DFT results

Q: What does r2SCAN give for the thorium iron silicide ThFe2Si2 (space group #139)?
A: The net magnetic moment μ is 0.00 μ_B/atom.

Task: estimate the r2SCAN result for the lanthanum scandium selenide LaScSe3 (space group #63).
Answer: net magnetic moment μ 0.00 μ_B/atom

Task: estimate the r2SCAN result for the potassium manganese iron arsenide KMnFeAs2 (space group #131).
Answer: net magnetic moment μ 0.00 μ_B/atom

Q: What does r²SCAN+rVV10 give for GeH2As2O8·H2O (space group #1)?
A: The net magnetic moment μ is 0.00 μ_B/atom.

Task: estimate the r²SCAN+rVV10 result for Tl3VSe2S2 (space group #42).
Answer: net magnetic moment μ 0.00 μ_B/atom

When BaFeO3 (cubic perovskite, Pm-3m) is measured, the saturation moment per atom is 0.7 μB (powder, in a saturating field, magnetisation).
Task: estimate the r²SCAN+U result for BaFeO3 (space group P-3m1).
Answer: net magnetic moment μ 0.00 μ_B/atom

Q: What does r²SCAN+rVV10 give for SiH3I (space group #14)?
A: The net magnetic moment μ is 0.00 μ_B/atom.

Task: estimate the r2SCAN result for the radium nickel nitride Ra2NiN2 (space group #139).
Answer: net magnetic moment μ 0.00 μ_B/atom

Q: What does PBEsol give for TiVRu2 (space group Fm-3m)?
A: The net magnetic moment μ is 0.00 μ_B/atom.

Task: estimate the r²SCAN+rVV10 result for the scandium indium sulfide ScInS2 (space group #166).
Answer: net magnetic moment μ 0.00 μ_B/atom

Task: estimate the r2SCAN result for intermetallic Eu2Pt2Cd (space group #71).
Answer: net magnetic moment μ 2.85 μ_B/atom

Task: estimate the r2SCAN result for the europium yttrium silver selenide Eu2YAgSe4 (space group #139) (remark: the magnetic order is undecided).
Answer: net magnetic moment μ 1.75 μ_B/atom

Task: estimate the r2SCAN result for AgBi2VO6 (space group Cc).
Answer: net magnetic moment μ 0.00 μ_B/atom

Q: What does r2SCAN give for TiNiSi-type MnCoSi?
A: The net magnetic moment μ is 1.32 μ_B/atom.

Q: What does PBE give for the lithium yttrium manganese arsenide Li3Y2MnAs4 (space group #164)?
A: The net magnetic moment μ is 0.00 μ_B/atom.

Q: What does r2SCAN give for CsYZnTe2S (space group Cmcm)?
A: The net magnetic moment μ is 0.00 μ_B/atom.